Benchmark for KCuCrF6 (P21/c)

Volume. Calculations give 13.45 Å³/atom with r²SCAN+U. In the lab it is 13.50 Å³/atom (diffraction).